DFT results

When Ti$_2$NbRuAl$_4$ (space group Pmmm) is calculated with GGA-PBEsol, the calculated energy band gap is 0.00 eV.
When beta-NiMn is calculated with mBEEF, the mean atomic volume is 12.4 A^3/atom. Experiment gives it a volume of 13.23 Å³/atom (diffraction).
When Ni$_2$CuGa (space group P4/mmm) (sheared by +4.5% between the [110] and [001] axes) is calculated with GGA-PBEsol (remark: doubtful), the Fermi velocity averaged over the Fermi surface is 3.799 10⁵ m/s.
When Sr$_5$MgSe$_4$S$_2$ (space group C2/m) is calculated with PET-MAD-S 1.6 (machine-learned potential) (remark: doubtful: the cell and its end members may not have kept one structure), the mixing energy relative to Sr$_5$MgS$_6$ and Sr$_5$MgSe$_6$ in the C2/m structure is 7.675 meV atom⁻¹.
We ran GGA-PBEsol on Ca$_2$InSbO$_6$ (space group C2/m) (ε$_{biax}$ = +1.6% in the (100) plane) and found that its strain energy per atom is 5.719 meV atom⁻¹ and its average in-plane stress (tensile positive) is 4.443 GPa.
When Y2Rh4AlGa3 (space group Amm2) is calculated with HSEsol, the mean atomic volume is 17.2 A^3/atom.
When AgGaP$_2$Se$_4$S$_2$ (space group C2) is calculated with optB88-vdW (remark: doubtful), the hole eff. mass (directional harmonic avg.) is 0.671 mₑ.
We ran r²SCAN+SOC on Ti3ZnAlIn (space group I4/mmm) (remark: doubtful: it includes the strain energy of another functional's geometry) and found that its E$_{form}$ is -0.30 eV atom⁻¹.